First-principles data

ZnSnO3 (Pnma) (on the lattice of CdSnO3) was studied in r²SCAN, where its mean nearest-neighbour distance equals 1.978 Å and its avg. NN distance at the Zn site (8 neighbors) equals 2.560 Å.
Within PBEsol, LaMg₄NaSb₄ (No. 10) is found to have a formation enthalpy of -0.61 eV atom⁻¹.
In₂Zn₃Ni₃ (No. 25) was studied in MACE-MPA-0 (machine-learned potential), where its incompressibility equals 98 GPa.
Within MACE-MPA-0 (machine-learned potential), TiGeSi (No. 15) (-1% [001] uniaxial strain) is found to have a cell volume per atom of 15.0 A^3/atom.
Within PBEsol, zinc-blende Si₀.₅Ge₀.₅ (biaxially strained by -0.8% in the (110) plane) is found to have a lowest optical phonon frequency at Γ (imaginary shown as negative) of 409.2 1/cm.
Within PBE, Al₃Rh (No. 187) (at the lattice parameters of CoAl₃) is found to have an electronic density of states near the Fermi level (within about 0.2 eV) of 0.438 states/eV per atom and a mean Fermi velocity ⟨vF⟩ of 5.227 10⁵ m/s.
Within PBEsol, WN (No. 186) (+1.5% [0001]/[11̄00] shear strain) is found to have an electronic density of states near the Fermi level (within about 0.2 eV) of 0.672 states/eV per atom, a mean Fermi velocity ⟨vF⟩ of 3.962 10⁵ m/s, a ΔE vs. the undeformed cell of 0.535 meV per atom and a σ_shear of 0.943 GPa.
Within PBE, ZrSrO₃ (No. 74) (at the lattice parameters of SrRuO₃) is found to have a mean nearest-neighbour distance of 2.098 Å and an avg. NN distance at the Zr site (6 neighbors) of 2.034 Å.
Within LDA, SiO2 (P6222) (-2.25% uniaxial strain along [0001], other dimensions held) is found to have a ΔE vs. the undeformed cell of 4.010 meV per atom and a uniaxial stress (tension positive) of -4.269 GPa.
Within PBE, SnSi3C2Ge2 (Cm) is found to have an electronic density of states near the Fermi level (within about 0.2 eV) of 0.257 states/eV per atom.
Within PBE, WMo (Cmmm) (+1.5% uniaxial strain along [001]) is found to have a cell volume per atom of 16.0 A^3/atom.
Zn3InScO6 (R3m) (on the lattice of Zn3InAlO6) was studied in LDA, where its effective mass of electrons equals 0.26 m0.
In the lab, unstrained MgO (Fm-3m) shows a band gap of 7.6 eV. wurtzite MgO (at the lattice parameters of ZnO) was studied in PBE+D3(BJ), where its calculated E_gap equals 3.63 eV.
A sheet of ordered W₀.₅Mo₀.₅Te₂ was studied in PW91, where its electronic density of states near the Fermi level (within about 0.2 eV) equals 0.186 states/eV per atom.
Within LAK, Ge₂SbInO₅ (No. 156) (remark: doubtful: it includes the strain energy of another functional's geometry) is found to have a formation enthalpy of -1.01 eV atom⁻¹.
Within PBEsol, ordered Hf₁.₅Zr₁.₅O (No. 5) is found to have a cell volume per atom of 17.0 A^3/atom.
Within PBEsol, Ga₂InAsSb₂ (No. 8) (+1.6% [100] uniaxial strain) is found to have a cell volume per atom of 28.7 A^3/atom.
Zr₂N₂O (No. 1) (-4.5% [001] uniaxial strain) was studied in HSE06@PBE, where its calculated E_gap equals 3.13 eV.
Within LDA, TaScO₄ (No. 30) is found to have an effective mass of electrons of 1.34 m0.
ReMo₃S₄Se₄ (No. 156) (under 1 GPa pressure) was studied in LDA, where its net magnetization equals 0.00 μB per atom.
In the lab, YBO3 (Cmcm) at ambient pressure shows a volume of 10.89 Å³/atom (diffraction). Within MACE-MPA-0 (machine-learned potential), YBO₃ (No. 62) (under 3 GPa pressure) is found to have a cell volume per atom of 10.8 A^3/atom.
BiCuLi₂ (No. 225) (under 16 GPa pressure) was studied in PBEsol, where its electronic density of states near the Fermi level (within about 0.2 eV) equals 0.275 states/eV per atom and its mean Fermi velocity ⟨vF⟩ equals 8.421 10⁵ m/s.
Within PBE+D3(BJ), CdSn₅O₆ (No. 99) is found to have a cell volume per atom of 17.6 A^3/atom.
Within PBE, CdZn2S3 (Imm2) (-0.5% biaxial strain in the (100) plane) is found to have a cell length a of 3.958 Å, a unit cell dimension b of 11.82 Å, a cell parameter along the c axis of 5.600 Å, a calculated density of 4.299 g/cm^3, a mean nearest-neighbour distance of 2.383 Å and a shortest center-to-vertex distance in the S coordination polyhedron of 2.349 Å.